First-principles data

BeO [P42/mnm], +0.5% uniaxial strain along [001]
functional: HSE06+BSE
binding energy of the lowest Q = 0 exciton: 0.736 eV
refractive index at 589 nm including excitonic effects: 1.755
observed: unstrained BeO (P63mc): refractive index = 1.724 (at 589 nm); unstrained BeO (wurtzite, P63mc): exciton binding energy = 175 meV

AlIn<sub>2</sub>N<sub>3</sub> [P6<sub>3</sub>mc]
functional: DFT-r2SCAN
calculated band gap E<sub>g</sub>: 0.83 eV

AsAuLi<sub>2</sub> [P6<sub>3</sub>/mmc]
functional: PET-OMat-S (machine-learned potential)
bulk modulus B: 50 GPa

Be<sub>2</sub>SSe [P-4m2], +1.6% strain along [110], no Poisson relaxation
functional: DFT-HSE06
calculated smallest direct gap: 3.629 eV

Al<sub>2</sub>AsBi<sub>2</sub>In [P3m1]
functional: DFT (LDA)
elastic constant C<sub>33</sub>: 95.00 GPa
elastic constant C<sub>44</sub>: 21.81 GPa
Hill-averaged Poisson ratio: 0.297
v<sub>L</sub> (polycrystal): 3.609 km s⁻¹
v<sub>t</sub> (polycrystal): 1.941 km s⁻¹
Debye characteristic temperature from elastic data: 208.4 K

CN<sub>2</sub>Nb<sub>4</sub>Ta<sub>2</sub> [C2]
functional: DFT-r2SCAN
calculated band gap E<sub>g</sub>: 0.00 eV

CuMgZr<sub>4</sub> [P4/mmm]
functional: DFT-PBEsol
mean density of states in a window of roughly ±0.2 eV centred on E<sub>F</sub>: 0.740 states/eV per atom
polycrystalline shear modulus in the Voigt-Reuss-Hill approximation: 37.35 GPa
Hill-averaged Young's modulus: 97.44 GPa
elastic constant C<sub>11</sub>: 146.3 GPa
elastic constant C<sub>12</sub>: 31.51 GPa
elastic constant C<sub>13</sub>: 70.33 GPa

CuMo<sub>2</sub>Ni<sub>3</sub>Ti<sub>6</sub> [I4mm]
functional: EAM (force field)
Debye characteristic temperature from elastic data: 390.7 K

GaLu<sub>3</sub>Zn<sub>2</sub> [P4/mmm]
functional: DFT-r2SCAN
product of resistivity and electron mean free path along the c direction: 15.54 10⁻¹⁶ Ω m²

GaN<sub>5</sub>Y<sub>4</sub> [C2/m]
functional: DFT (LDA)
remark: doubtful: it includes the strain energy of another functional's geometry
formation energy from the elements: -1.87 eV per atom

α-B [R-3m], at 2.5 GPa
functional: PET-OMAD-S (machine-learned potential)
bulk modulus B: 203 GPa
observed: B (phase not stated) at ambient pressure: bulk modulus = 178 GPa (measurement temperature between 1 and 300 K)

Cu<sub>2</sub>HgS<sub>4</sub>Sn [I-42m]
functional: r²SCANh+SOC
calculated smallest direct gap: 0.534 eV
observed: band gap = 0.9 eV (powder, diffuse reflectance)

YHfGe [P4/nmm]
functional: DFT-PBEsol
electrical resistivity at 300 K: 55.6 micro-ohm cm

Pb<sub>3</sub>S<sub>5</sub>SeSn<sub>3</sub> [Cm], +1.5% equibiaxial strain in (100), other strain components zero
functional: DFT-HSE06
calculated band gap E<sub>g</sub>: 1.09 eV

AsGa<sub>5</sub>PSb<sub>3</sub> [R3m]
functional: DFT-PBEsol
remark: without LO-TO splitting
highest Γ-point phonon frequency: 339 cm-1

CdS<sub>2</sub>Sn [C2/m], +2.4% equibiaxial strain in (001), other strain components zero
functional: CHGNet 0.3.0 (machine-learned potential)
strain energy: 9.058 meV/atom
mean in-plane normal stress in the tension-positive convention: 2.192 GPa

GeSi<sub>2</sub>Sn [P3m1], at 1 GPa
functional: DFT-r2SCAN
mean density of states in a window of roughly ±0.2 eV centred on E<sub>F</sub>: 0.079 states/eV per atom

LaSbO4 [I41/a]
functional: MS-B86bl
calculated smallest direct gap: 3.010 eV

AgAuNb<sub>10</sub> [C2/m]
functional: DFT-PBEsol
volume per atom: 17.4 Å3/atom

ScRhPtPd [Pmmm]
functional: mBEEF
calculated band gap E<sub>g</sub>: 0.00 eV

Ga2SeS [P2/m]
functional: DFT-PBEsol
remark: doubtful: it relaxed to a cell whose proportions differ from the given one's by over 8%
minimum optical phonon frequency ω<sub>min</sub> at the Γ point (imaginary modes negative): 54.92 cm-1

Co<sub>3</sub>TaZn<sub>2</sub> [P4/mmm]
functional: DFT-PBEsol
formation energy from the elements: -0.14 eV per atom

Cd2GeSiN4 [I-4]
functional: DFT-PBEsol
electron effective mass m*: 0.21 m_0

As<sub>2</sub>BaGeO<sub>8</sub> [C2/m], -3% equibiaxial strain in (001)
functional: GW (G0W0@r²SCAN)
calculated band gap E<sub>g</sub>: 6.14 eV